In the lab, GaAs (P63mc) shows a highest zone-centre phonon of 267 cm⁻¹ (nanostructure, Raman scattering at room temperature). When wurtzite GaAs (P63mc) is calculated with MACE-MPA-0+D3(BJ) (machine-learned potential) (remark: without LO-TO splitting), the highest Γ-point phonon frequency is 256 cm⁻¹.

When Ag4SrSe2I2 (P4/mmm) is calculated with PET-OMat-S (machine-learned potential) (remark: without LO-TO splitting), the highest Γ-point phonon frequency is 183 cm⁻¹.

We ran LAK on ReO3-type tungsten trioxide (uniaxially strained by +1.6% along [001]) (remark: without LO-TO splitting) and found that its highest Γ-point phonon frequency is 585 cm⁻¹.

When CrRh3 (Pm-3m) is calculated with MACE-MPA-0 (machine-learned potential) (remark: without LO-TO splitting), the highest Γ-point phonon frequency is 204 cm⁻¹.

We ran MACE-MPA-0 (machine-learned potential) on Pb2CuHgO4 (P4/mmm) (remark: without LO-TO splitting) and found that its highest Γ-point phonon frequency is 555 cm⁻¹.

We ran PET-OMat-S (machine-learned potential) on Li4Mn4PAs3 (P4mm) (remark: without LO-TO splitting) and found that its highest Γ-point phonon frequency is 396 cm⁻¹.

When ZrTi4Nb3N8 (R3m) is calculated with PET-OMAD-S (machine-learned potential) (remark: without LO-TO splitting), the highest Γ-point phonon frequency is 613 cm⁻¹.

When TiAs (Fm-3m) (-4.5% biaxial strain in the (001) plane, other dimensions held) is calculated with PBE (remark: without LO-TO splitting), the highest Γ-point phonon frequency is 342 cm⁻¹.

When ZrSe (P63/mmc) is calculated with LDA (remark: without LO-TO splitting), the highest Γ-point phonon frequency is 236 cm⁻¹.

In experiments on unstrained TaP (I41md), the highest zone-centre phonon is 411 cm⁻¹ (single crystal, Raman at room temperature). When tantalum phosphide (TaP) (P-6m2) (constrained to the MoP lattice) is calculated with PET-OMat-S (machine-learned potential) (remark: without LO-TO splitting), the highest Γ-point phonon frequency is 421 cm⁻¹.

When PbCd2Te3 (P3m1) (constrained to the HgCd2Te3 lattice) is calculated with PBEsol (remark: without LO-TO splitting), the highest Γ-point phonon frequency is 174 cm⁻¹.

We ran PBE+D3 on Al3InSb2As2 (Pmm2) (remark: without LO-TO splitting) and found that its highest Γ-point phonon frequency is 348 cm⁻¹.